Ga5AlP6 (space group Cm), under +2.25% shear between [001] and [010]
functional: GLLB-SC
remark: doubtful: the result may have an error that comes from the set-up or the analysis
hole effective mass mh* harmonically averaged over directions: 0.294 m₀

VWCrN3 (space group P3m1)
functional: MACE-MPA-0 (machine-learned potential)
stiffness matrix element C44: 107.3 GPa
Hill-averaged Poisson ratio: 0.309
vL (polycrystal): 6.754 km s⁻¹
transverse elastic wave velocity in the polycrystal: 3.550 km s⁻¹
elastic Debye temperature θD: 567.6 K

Cs2ClBr (space group Fm-3m)
functional: GW (G0W0 from PBE)
calculated band-gap energy: 7.28 eV

PbCdI4 (space group P3m1), +2.4% biaxial strain in the (0001) plane
functional: PET-OMAD-S+D3(BJ) (machine-learned potential)
elastic strain energy: 4.198 meV/atom
⟨σ∥⟩ (tension positive): 0.779 GPa

Cs2AgSbCl6 double perovskite (space group Fm-3m), +3% biaxial strain in the (001) plane, other dimensions held
functional: revPBE
calculated band-gap energy: 1.26 eV

Nb2WMoS8 (space group Pmm2), +1% strain applied along the [100] axis
functional: GFN1-xTB (tight binding)
remark: doubtful: this method may have relaxed the cell to another structure than the given one
DOS within ~0.4 eV of EF: 0.568 states/eV per atom
elastic strain energy: 0.730 meV/atom
applied uniaxial stress (σ > 0 for tension): 1.193 GPa

Ge2Ga2Te5 (space group P-3m1), +2.4% biaxial strain in (0001), no Poisson relaxation
functional: LDA
⟨σ∥⟩ (tension positive): 2.522 GPa

GeC3 (space group P-4m2)
functional: HSE06@PBE
calculated lowest direct band-gap energy E_dir: 2.377 eV

NbMo (space group Cmmm)
functional: PBEsol
cell volume per atom: 16.3 Å³ per atom

GaAlO3 (space group Pm-3m)
functional: PBEsol
cell volume per atom: 9.6 Å³ per atom

MgLi2 (space group Fd-3m), -1% biaxial strain parallel to (001)
functional: LDA
remark: without LO-TO splitting
highest Γ-point phonon frequency: 554 cm^-1

NaSi2N3 (space group Cmc21), [010] axis strained by -2.4%, remaining dimensions unchanged
functional: PET-OMAD-S (machine-learned potential)
elastic strain energy: 6.290 meV/atom
applied uniaxial stress (σ > 0 for tension): -8.026 GPa

Hg4Se3Te (space group Pmm2)
functional: PBEsol+D3(BJ)
remark: doubtful: it includes the strain energy of another functional's geometry
heat of formation: -0.09 eV/atom

GeSe (space group P63/mmc)
functional: SCAN
remark: doubtful: it includes the strain energy of another functional's geometry
E − E_rocksalt: 79.68 meV/atom

Hg3S2Se (space group P3m1)
functional: PBE
remark: doubtful
stiffness matrix element C44: 12.69 GPa
Hill-averaged Poisson ratio: 0.366
vL (polycrystal): 2.999 km s⁻¹
transverse elastic wave velocity in the polycrystal: 1.379 km s⁻¹
elastic Debye temperature θD: 151.8 K

Zn2SSe (space group P3m1), +1.5% biaxial strain parallel to (0001)
functional: LDA
effective mass of electrons: 0.14 m₀

CdZnGe2O6 (space group R3), same cell size and shape as CdZnHf2O6
functional: HSE06@PBE
calculated band-gap energy: 2.34 eV

PtPd2NiSi4 (space group Pm), -1.5% biaxial strain in the (001) plane
functional: PBEsol
cell volume per atom: 13.8 Å³ per atom

cinnabar HgTe (space group P3121), on the lattice of CdTe
functional: LDA
minimum optical phonon frequency ω_min at the Γ point (imaginary modes negative): 21.10 cm^-1

K2TaVO6 (space group Amm2)
functional: PET-OMAD-S (machine-learned potential)
cell volume per atom: 12.2 Å³ per atom

CdZnSe2 (space group I-42d)
functional: HSE06@PBE
calculated band-gap energy: 1.60 eV
observed: CdZnSe2 (alloy, F-43m): band gap 2.1 eV (experimental value quoted from Adachi's 2009 compilation)

tetragonal barium tetrafluorostannate, +2% strain applied along the [110] axis
functional: PBE+D3(BJ)
minimum optical phonon frequency ω_min at the Γ point (imaginary modes negative): 22.02 cm^-1
average ε∞: 3.158
static refractive index n(0) averaged over directions: 1.777

TaWO4 (space group P-6m2), -1.5% biaxial strain parallel to (0001)
functional: optB86b-vdW
DOS within ~0.2 eV of EF: 0.498 states/eV per atom

Pt8In2Sb (space group P4/mmm)
functional: PET-OMAD-S (machine-learned potential)
cell volume per atom: 16.8 Å³ per atom

zirconium titanate (ZrTiO4) (space group Cmmm), +2.25% strain applied along the [010] axis
functional: rigid-ion Morse (force field)
elastic strain energy: 8.936 meV/atom
applied uniaxial stress (σ > 0 for tension): 10.68 GPa

Pb2SnTiO6 (space group P4mm)
functional: MACE-MPA-0 (machine-learned potential)
relative energy vs. the P21/c polymorph: -6.08 meV/atom

Au2PCl (space group R3m)
functional: PBE
heat of formation: 0.01 eV/atom

AgAsSe2 (space group P4/mmm)
functional: LDA
calculated band-gap energy: 0.00 eV
observed: AgAsSe2 (rocksalt (B1), Fm-3m): band gap 0.9 eV

Ga2AlP3 (space group P3m1)
functional: GFN1-xTB (tight binding)
compression modulus: 69 GPa

AgAl3 (space group P-6m2)
functional: LDA
cell volume per atom: 15.9 Å³ per atom

WMo (space group Cmmm), [001] axis strained by +1.6%, remaining dimensions unchanged
functional: PBEsol
DOS within ~0.2 eV of EF: 0.556 states/eV per atom
mean magnitude of the group velocity on the Fermi surface: 7.513 10⁵ m/s

Be3ZnO4 (space group I-42m)
functional: MACE-MPA-0 (machine-learned potential)
stiffness matrix element C44: 143.8 GPa
Hill-averaged Poisson ratio: 0.262
vL (polycrystal): 8.918 km s⁻¹
transverse elastic wave velocity in the polycrystal: 5.063 km s⁻¹
elastic Debye temperature θD: 832.0 K